Calculated properties

B3LYP run on Ba9CaW10O40 (space group #82), without spin polarization finished: mean atomic volume = 17.1 Å³/atom
r²SCAN+rVV10 run on NbCu (space group #129) finished: mean atomic volume = 15.0 Å³/atom
r²SCAN run on HfZr2N4 (space group #63) finished: mean atomic volume = 12.1 Å³/atom
r²SCAN run on BaCaAg (space group P21/c) finished: mean atomic volume = 38.1 Å³/atom
HSE06 run on GeSb2O5 (space group Cmc21) finished: mean atomic volume = 14.8 Å³/atom
r²SCAN run on Na2Ca2(CO3)3 (space group #38) finished: mean atomic volume = 12.0 Å³/atom; vs experimental value: volume 12.12 Å³/atom (diffraction)
r²SCAN+D4 run on Er4C2O (space group #166) finished: mean atomic volume = 17.6 Å³/atom
r²SCAN run on Sr5Fe5O14 (space group #47) finished: mean atomic volume = 11.9 Å³/atom
r²SCAN run on Co2GeO4 (cobalt orthogermanate) (space group #227) finished: mean atomic volume = 10.3 Å³/atom
r²SCAN+rVV10 run on TlAsSe3 (space group #4) finished: mean atomic volume = 29.0 Å³/atom
r²SCAN run on AgCr7N16 (space group #38) finished: mean atomic volume = 8.8 Å³/atom
r²SCAN+rVV10 run on Cu2HgSnTe3Se (space group #8) finished: mean atomic volume = 28.4 Å³/atom
r²SCAN+rVV10 run on Cu2MgSiTe4 (space group #121) finished: mean atomic volume = 27.4 Å³/atom
r²SCAN+rVV10 run on Cr2Ta2O11 (space group #166) finished: mean atomic volume = 14.0 Å³/atom
r²SCAN run on ScCuGe (space group P-62m) finished: mean atomic volume = 16.1 Å³/atom
r²SCAN+rVV10 run on Ag2ZrBr6 (space group #148) finished: mean atomic volume = 28.4 Å³/atom
r²SCAN run on Li4Bi2O5 (space group #2) finished: mean atomic volume = 12.9 Å³/atom
r²SCAN+rVV10 run on Zr2Au3Al5 (space group Cmc21) finished: mean atomic volume = 17.5 Å³/atom
HSE06+D3 run on LaSc15In16S48 (space group #1) finished: mean atomic volume = 22.6 Å³/atom
HSE06+D3 run on Mg2SbN3 (space group Cmcm) finished: mean atomic volume = 12.2 Å³/atom
r²SCAN run on wurtzite-derived zinc antimony nitride (space group #36) finished: mean atomic volume = 12.9 Å³/atom
r²SCAN run on MnCuGa (space group #194) finished: mean atomic volume = 13.8 Å³/atom
r²SCAN run on Gd3BiTa12O36 (space group #8) finished: mean atomic volume = 12.7 Å³/atom
r²SCAN run on BaRuB (space group #129) finished: mean atomic volume = 25.8 Å³/atom